Q: What does HSE06@PBE give for YLuO3 in P-3m1 (+1% (0001) biaxial strain)?
A: The calculated band-gap energy is 6.04 eV.

Experimentally, Ba2BiTaO6 (R-3) has a band gap of 3.2 eV (film, 40 nm, optical absorption).
Q: What does DFT-PBEsol give for rhombohedral double perovskite Ba2BiTaO6 (+0.8% (0001) biaxial strain)?
A: The calculated band-gap energy is 2.45 eV.

Q: What does PBE+D3 give for BaCaF4 in R-3m (+1.5% biaxial strain in (11-20), no Poisson relaxation)?
A: The calculated band-gap energy is 6.43 eV.

Q: What does PBE0@PBE give for CaBi2O4 in Fd-3m?
A: The calculated band-gap energy is 3.43 eV.

Q: What does optB88-vdW give for TiHf2NbS8 in Cmm2?
A: The calculated band-gap energy is 0.00 eV.

Task: estimate the DFT-HSE06 result for a sheet of MoSeTe (+1% biaxial strain in its plane).
Answer: calculated band-gap energy 1.70 eV

Q: What does GW (G0W0@PBE) give for B2AlP2As in P3m1?
A: The calculated band-gap energy is 1.34 eV.

Q: What does vdW-DF2 give for KScZr2O6 in Pmm2 (under an applied pressure of 12 GPa)?
A: The calculated band-gap energy is 3.49 eV.

Experimentally, Ta2O5 (phase not stated) at ambient pressure has a band gap of 4.1 eV (approximate value).
Q: What does HSE06@PBE give for Ta2O5 in I4/mmm (under an applied pressure of 7.5 GPa)?
A: The calculated band-gap energy is 3.61 eV.

Task: estimate the DFT-PBEsol result for HMnO2 in Cmcm (on the lattice of HCoO2).
Answer: calculated band-gap energy 0.00 eV

Experimentally, YNbO4 (monoclinic fergusonite, C2/c) has a band gap of 4.55 eV (powder, UV-vis diffuse reflectance).
Q: What does GW (G0W0@PBE) give for YNbO4 in P-4m2?
A: The calculated band-gap energy is 2.87 eV.

Q: What does PW91 give for In2SbAlN4 in I-4?
A: The calculated band-gap energy is 0.26 eV.

In experiments on unstrained Cu3Sn (phase not stated), the band gap is 0 eV (a metal, no gap).
Task: estimate the PBEsol+SOC result for Cu3Sn in Pm-3m (lattice parameters set to Pt3Sn values).
Answer: calculated band-gap energy 0.00 eV

Task: estimate the DFT-PBE result for rutile CoF2.
Answer: calculated band-gap energy 0.47 eV

Q: What does DFT (LDA) give for ZrOHCl in Pmm2?
A: The calculated band-gap energy is 0.00 eV.

Task: estimate the PW91 result for BaSrScTaO6 in P42/mmc.
Answer: calculated band-gap energy 3.11 eV